Compound & Space group & Method & Volume [Å3/atom] & experiment \\
\hline
MoMg$_3$Li$_5$O$_8$F & No. 146 & r2SCAN meta-GGA & 9.0 & - \\
Be$_3$SbF$_9$ & No. 146 & r2SCAN+rVV10 & 13.3 & - \\
VF$_2$ & No. 60 & r2SCAN+U & 12.3 & VF2 (P42/mnm): volume = 12.44 Å³/atom (diffraction) \\
FeCaO$_3$ & No. 62 & r2SCAN+rVV10 & 10.4 & - \\
MnBaON & No. 129 & r2SCAN meta-GGA & 15.0 & - \\
wurtzite-stannite HgCu$_2$GeS$_4$ & - & r2SCAN meta-GGA & 19.9 & HgCu2GeS4 (I-42m): volume = 19.84 Å³/atom (diffraction) \\
Cs2Na2Te & P63/mmc & DFT (PBE) & 57.5 & - \\
LaCBr & No. 12 & r2SCAN+rVV10 & 25.2 & - \\
ZnCuBS$_3$ & No. 9 & HSEsol & 15.6 & - \\
AgTlS & No. 62 & DFT (PBE) & 25.3 & - \\
Cs2SrCaBi2 & P21/m & r2SCAN+rVV10 & 43.0 & - \\
Pb$_6$PrNa & No. 194 & r2SCAN meta-GGA & 29.7 & - \\
Al$_2$Mn$_3$KCsO$_9$ & No. 63 & r2SCAN+U & 13.0 & - \\
ReNb$_3$Zr$_2$ & No. 166 & r2SCAN meta-GGA & 19.4 & - \\
CoNa3O4 & I-42m, tetragonal & r2SCAN meta-GGA & 13.5 & - \\
ReUB$_3$ & No. 194 & r2SCAN meta-GGA & 11.3 & volume = 11.40 Å³/atom (diffraction) \\
NbCsN$_2$ & No. 227 & DFT (PBE) & 22.4 & - \\
TcNiCa$_3$O$_6$ & No. 167 & r2SCAN meta-GGA & 12.1 & - \\
GeI$_4$ & No. 217 & rev-vdW-DF2 & 49.0 & GeI4 (Pa-3): volume = 42.02 Å³/atom (diffraction) \\
Ir$_4$OsCoTa$_2$ & No. 123 & r2SCAN meta-GGA & 14.5 & - \\
Mg$_2$BN$_2$H & No. 44 & r2SCAN meta-GGA & 13.2 & - \\
CuOs$_3$Ta$_6$ & No. 123 & DFT (PBE) & 16.4 & - \\
Ta$_2$SrBa$_3$O$_9$ & No. 164 & r2SCAN meta-GGA & 15.5 & Ta2SrBa3O9 (P63/mmc): volume = 16.34 Å³/atom (diffraction) \\
KBCl$_4$ & No. 121 & r2SCAN meta-GGA & 27.4 & - \\